First-principles data

Within DFT-PBEsol, tetragonal BiSnGa (space group I4mm) is found to have a density of states within about 0.2 eV of the Fermi level of 0.499 states/eV per atom and a mean Fermi velocity of 11.23 10⁵ m/s. Within PET-OMat-S (machine-learned potential), tetragonal Pt3Ir (space group P4/nmm) is found to have a formation energy of 0.0 eV/atom. monoclinic InAl5NP3As2 (space group Pm) was studied in DFT-HSE06, where its electron effective mass equals 0.22 m_e. Within DFT-r2SCAN, RhPt3 (space group P4/nmm) (remark: doubtful: it includes the strain energy of another functional's geometry) is found to have a formation energy of 0.0 eV/atom. tetragonal Ti2ZrHfAs2 (space group I4mm) was studied in PBEsol+DMFT, where its computed band gap equals 0.0 eV. AuZrP2 (space group P4/nmm) was studied in AM05, where its computed band gap equals 0.0 eV. In experiments on CO2 (Pa-3), the volume is 14.82 Å³/atom (150 K, diffraction). CO2 (space group Pbcn) was studied in MACE-MPA-0+D3(BJ) (machine-learned potential), where its volume equals 17 Å³/atom. As measured, CdTe (F-43m) has a band gap of 1.4 eV (p-type electrode). Within r2SCAN+rVV10, tetragonal cadmium telluride (CdTe) (space group I4/mmm) is found to have a computed band gap of 0.0 eV.